First-principles data

| crystal | symmetry | case | method | remark | result | lab value |
|---|---|---|---|---|---|---|
| Hf2Ti2TaN5 | Imm2 | - | revTPSS | - | calculated energy band gap 0.00 eV | - |
| GeHfO4 | P-6m2 | - | LAK | - | calculated lowest direct band-gap energy E_dir 4.747 eV | - |
| SnGe | P63/mmc | - | revTPSS | doubtful: it relaxed to a cell whose proportions differ from the given one's by over 8% | N(EF) 0.521 states/eV per atom; Fermi velocity averaged over the Fermi surface 10.79 10⁵ m/s; relative energy E_rel (reference: C2/m structure) 65.82 meV/atom | - |
| SnSiC2 | P3m1 | uniaxial strain ε = +3% along [1-100] | GLLB-SC | - | calculated energy band gap 1.77 eV | - |
| In2PAs | P-4m2 | - | GGA-PBEsol | - | a 4.234 Å; unit-cell edge length c 5.973 Å; crystallographic density Dx 5.203 g cm⁻³; average nearest-neighbor distance 2.577 Å; minimum first-shell coordination distance d_min of In 2.562 Å; largest In–ligand distance in the first coordination shell 2.620 Å | - |
| MnCoPt3Pd3 | P-4m2 | uniaxial strain ε = -2.4% along [001] | GGA-PBE | - | average Poisson strain 0.973 % | - |
| TiZrO4 | Cmmm | under 5 GPa | MACE-MPA-0 (machine-learned potential) | - | compression modulus 227 GPa | TiZrO4 (columbite-type (alpha-PbO2), disordered cations, Pbcn): bulk modulus = 144 GPa (ceramic, 300 K, high-pressure x-ray diffraction) |
| HFeS2 | Cmcm | - | SCAN | doubtful | DOS within ~0.2 eV of EF 0.669 states/eV per atom | - |
| NiVSbO6 | Cc | - | GGA-PBEsol | not the ground state | average nearest-neighbor distance at the 4-coordinate Sb site 1.911 Å | - |
| CaTi2SnO6 | P4/mmm | - | GGA-PBEsol | - | crystallographic density Dx 5.005 g cm⁻³; average nearest-neighbor distance 2.095 Å; a 5.478 Å; unit-cell edge length c 3.875 Å; average nearest-neighbor distance at the 12-coordinate Ca site 2.723 Å | - |
| RhCuAl | P3m1 | - | r²SCAN | - | calculated energy band gap 0.00 eV | - |
| BaFe2ZrO6 | P4/mmm | - | MS2 | doubtful | mean atomic volume 10.6 Å3/atom | - |
| YScSn | I4/mmm | - | GGA-PBE | - | formation energy per atom -0.66 eV per atom | - |
| TaWO4 | I-4m2 | - | rev-vdW-DF2 | - | calculated energy band gap 0.00 eV | - |
| WMo2Si6 | C222 | - | PET-OMat-S (machine-learned potential) | - | formation energy per atom -0.39 eV per atom | - |
| WVS4 | - | atomically thin sheet, ε_biax = +3% in plane | r²SCAN | - | DOS within ~0.2 eV of EF 0.422 states/eV per atom | - |